Simulation summary

## Ti3SiO8 (space group C2/m), -2% biaxial strain in the (001) plane
HSEsol results
computed electronic band gap: 3.03 eV

## trigonal BiGaO$_{4}$ (space group P3$_{1}$21, #152)
r2SCAN results
computed minimum direct energy gap: 1.343 eV

## BaMg2Pb2 (space group P4/nmm), +0.75% biaxial strain in the (001) plane
AM05 results
remark: doubtful
D(E) averaged from about 0.2 eV below to about 0.2 eV above E$_{F}$: 0.265 states/eV per atom

## Cd3MnO4 (space group Pm-3m), -1.5% uniaxial strain along [001]
PBEsol results
crystallographic density D$_{x}$: 7.592 g/cc
⟨d$_{NN}$⟩: 2.287 Å
shortest Cd–X distance (X in the first shell): 2.287 Å
maximum distance from Cd to its first-shell neighbors: 2.335 Å
⟨ε$_{⊥}$⟩: 0.572 %

## ZnS (space group P3m1)
PBE+D3(BJ) results
cell volume per atom: 25.9 Å3/atom
experiment: ZnS (P63mc): volume = 19.81 Å³/atom (diffraction)

## TiRh2Al (space group P4/mmm)
LDA results
E$_{f}$: -0.97 eV atom⁻¹

## Ga2Al2SnO8 (space group C2/m), +2% biaxial strain in the (100) plane
r2SCAN results
computed electronic band gap: 3.43 eV

## alpha-gallium fluoride
PBEsol results
a: 4.982 Å
experiment: a = 5.012, c = 12.99 Å (293 K, diffraction)

## monoclinic AsIn$_{4}$N$_{3}$ (space group Cm, #8)
GFN1-xTB (tight binding) results
cell volume per atom: 19.4 Å3/atom

## trigonal Ge$_{2}$Sc$_{2}$Se$_{5}$ (space group P$\bar{3}$m1, #164)
RPBE results
computed minimum direct energy gap: 0.801 eV

## monoclinic GaInN$_{2}$ (space group Cm, #8)
PBE results
cell volume per atom: 14.0 Å3/atom

## Li3Bi (space group P63/mmc), -0.8% uniaxial strain along [0001]
PBE results
directionally averaged hole effective mass (harmonic mean): 0.236 m_e
strain energy per atom: 0.386 meV atom⁻¹
uniaxial stress (tension positive): -0.537 GPa

## trigonal Cd$_{2}$SSe (space group P3m1, #156)
LDA results
computed electronic band gap: 0.34 eV

## GeGa2Te4 (space group I-4m2)
WC results
D(E) averaged from about 0.2 eV below to about 0.2 eV above E$_{F}$: 0.576 states/eV per atom

## 4H-silicon carbide, initial symmetry P63mc, configuration 1
HSE06 results
computed minimum direct energy gap: 4.417 eV
experiment: SiC (cubic, F-43m): smallest direct gap = 6.0 eV (300 K)

## In2Al2SbPAs2 (space group P1), P1 order with 67% unlike pairs
r²SCAN+D3(BJ) results
directionally averaged hole effective mass (harmonic mean): 0.398 m_e

## In5GaAs6 (space group P31m)
mBJ results
directionally averaged hole effective mass (harmonic mean): 0.141 m_e

## tetragonal AgNaO (space group I4/mmm, #139), initial space group I4/mmm
r2SCAN results
cell volume per atom: 17.0 Å3/atom
experiment: volume = 17.43 Å³/atom (diffraction)

## hexagonal CoP$_{6}$Te$_{2}$ (space group P$\bar{6}$2m, #189)
LDA results
cell volume per atom: 18.9 Å3/atom

## orthorhombic niobium digermanide (space group Fddd, #70)
MACE-MPA-0 (machine-learned potential) results
lowest zone-centre optic mode frequency (negative when imaginary): 107.8 1/cm

## trigonal Al$_{3}$CuPt$_{4}$ (space group P3m1, #156)
MACE-MPA-0 (machine-learned potential) results
single-crystal elastic constant C44: 61.50 GPa

## rutile-type zirconia
GW (G0W0 from PBEsol) results
computed electronic band gap: 5.09 eV
experiment: ZrO2 (phase not stated): band gap = 5.8 eV (indirect)

## M'-yttrium tantalate (space group P2/c, #13), Pc starting geometry
PBEsol results
crystallographic density D$_{x}$: 7.660 g/cc
⟨d$_{NN}$⟩: 1.977 Å
a: 5.100 Å
lattice parameter b: 5.412 Å
lattice parameter c: 5.281 Å
β (conventional cell): 96.72 degrees
experiment: a = 5.109, c = 5.296 Å (powder, synchrotron X-ray diffraction, on the paper's own axes); YTaO4 (M' monoclinic, P2/c): density = 7.55 g/cm³ (lightly doped phosphor)

## Ti (space group Im-3m), at 10 GPa
WC results
computed electronic band gap: 0.00 eV
experiment: Ti (β (bcc), Im-3m) at ambient pressure: band gap = 0 eV (metallic, no gap)